DFT results

At the SCAN level, Ca2ZrSnO6 in #123 shows a mean electron effective mass of 0.33 m_e.
At the GGA-PBE level, Pb2HfTiO6 in #123 (remark: doubtful) shows a mean electron effective mass of 0.84 m_e.
According to GFN1-xTB (tight binding), GeSi4C5 in P3m1 has a mean electron effective mass of 0.54 m_e.
According to GGA-PBEsol, LaScIn2O6 in #164 has a mean electron effective mass of 0.35 m_e.
At the r²SCAN level, Al6PAs2Sb3 in #156 (+2.25% isotropic strain within the (0001) plane) shows a mean electron effective mass of 0.24 m_e.
According to DFT-LDA, defect chalcopyrite CdGa2Se4 in I-4 (+4.5% biaxial strain in the (001) plane) has a mean electron effective mass of 0.12 m_e. When unstrained CdGa2Se4 (I-4) is measured, the electron mass is 0.14 m_e (single crystal, 13 K, analysis of measured exciton spectra).
According to PW91, RbAuSe in Cmcm (+2.4% biaxial strain in the (100) plane) has a mean electron effective mass of 0.96 m_e.
At the GGA-PBE level, Be10ZnCdO12 in P1 (+1% biaxial strain in the (010) plane) shows a mean electron effective mass of 0.57 m_e.
At the GGA-PBE level, titanium orthosilicate in #216 ([110], [001] shear strain component = +3.6%) (remark: doubtful) shows a mean electron effective mass of 3.84 m_e.
At the DFT-LDA level, dilithium metasilicate in #36 shows a mean electron effective mass of 0.57 m_e.
According to SCAN, BaCaHf2O6 in P4/mmm has a mean electron effective mass of 0.50 m_e.
At the r²SCAN level, ScCu2InO4 in #12 shows a mean electron effective mass of 0.54 m_e.